Calculated properties

Calculations on AuMn2TiO4 (Pmmm) with MACE-MPA-0 (machine-learned potential) yield a min. optical phonon freq. at Γ (imag. as negative) of -137.1 cm-1.
With DFT-PBEsol, we obtain for tetragonal ordered Ga0.5Al0.5Sb (P-4m2) a computed minimum direct band gap of 0.491 eV.
With PET-OMat-S+D3(BJ) (machine-learned potential), we obtain for 2H-indium arsenide (-1% biaxial strain in the (0001) plane) (remark: without LO-TO splitting) an ω_max(Γ) of 213 cm-1. In the lab, InAs (P63mc) shows a highest zone-centre phonon of 217.2 cm⁻¹ (nanostructure, 78 K, Raman scattering).
With rev-vdW-DF2, we obtain for GeBi2S4 (R-3m) (on the lattice of GeBi2Se4) an average DOS within approximately ±0.2 eV of the Fermi level of 0.704 states/eV per atom.
With DFT-PBE, we obtain for cubic AlNiFeRu (F-43m) (-0.8% uniaxial strain along [111]) a magnetic moment per atom of 1.02 μB per atom.
With DFT-PBE, we obtain for a sheet of HfZrSnS6 an ionisation energy of 6.63 eV.
With SevenNet-0 (machine-learned potential), we obtain for cubic AlAgRhRu (F-43m) a B0 of 165 GPa.
Calculations on tetragonal ordered Cd0.2Zn0.8Se (I-4m2) (+1.6% uniaxial strain along [110], other dimensions held) with Stillinger-Weber (force field) yield a strain energy per atom of 1.817 meV/atom and a uniaxial stress (tension positive) of 1.540 GPa.
Calculations on Heusler Co2ZnGe (on the lattice of FeCo2Ge) with PW91 yield a magnetic moment per atom of 0.09 μB per atom.
Calculations on rhombohedral TaHfC2 (R-3m) with DFT (LDA) yield a computed bandgap energy of 0.00 eV.
With DFT-PBE, we obtain for monoclinic ordered Ge0.5Si0.5O2 (P2/c) an average electron effective mass of 0.31 m_e.
Calculations on Ga12P6BiSb4As (Cm) with MACE-MPA-0 (machine-learned potential) yield an average volume per atom of 25.0 A^3/atom.
With DFT-r2SCAN, we obtain for tetragonal NbPb2ScO6 (P4/mmm) (remark: doubtful) a hole effective mass (harmonic mean over directions) of 0.496 m_e.
With SevenNet-0 (machine-learned potential), we obtain for cubic calcium metavanadate (Fm-3m) (on the lattice of CaTa2O6) a Hill shear modulus of 59.50 GPa, an aggregate Young's modulus Y (VRH) of 147.9 GPa, a C11 of 181.1 GPa, a C12 of 53.37 GPa, a C44 of 56.75 GPa and a VRH Poisson's ratio of 0.243.
Calculations on orthorhombic ordered Si0.5Ge0.5 (Ama2) (+0.8% uniaxial strain along [100]) with DFT-PBEsol yield a computed bandgap energy of 0.32 eV. Measurements on Si0.5Ge0.5 (alloy, amorphous) find an optical gap of 1.43 eV (film, hydrogenated a-Si,Ge:H, about 50 at.% Ge, magnetron sputtered, Tauc plot).
With PET-OMat-S (machine-learned potential), we obtain for orthorhombic SnIn2Ag (Cmmm) (remark: doubtful: it relaxed to a cell whose proportions differ from the given one's by over 8%; without LO-TO splitting) an ω_max(Γ) of 121 cm-1.